LaBi2O4Cl (P4/mmm): calculated and measured properties

Lattice constant a
- lab: 3.955 Å (X-ray and neutron powder diffraction)
- calculated, DFT (PBEsol): 3.934 Å
- calculated, DFT (r2SCAN): 3.953 Å
- calculated, DFT (PBE): 3.988 Å

Lattice constant c
- lab: 9.127 Å (X-ray and neutron powder diffraction)
- calculated, DFT (PBEsol): 9.006 Å
- calculated, DFT (PBE): 9.252 Å
- calculated, DFT (r2SCAN): 9.14 Å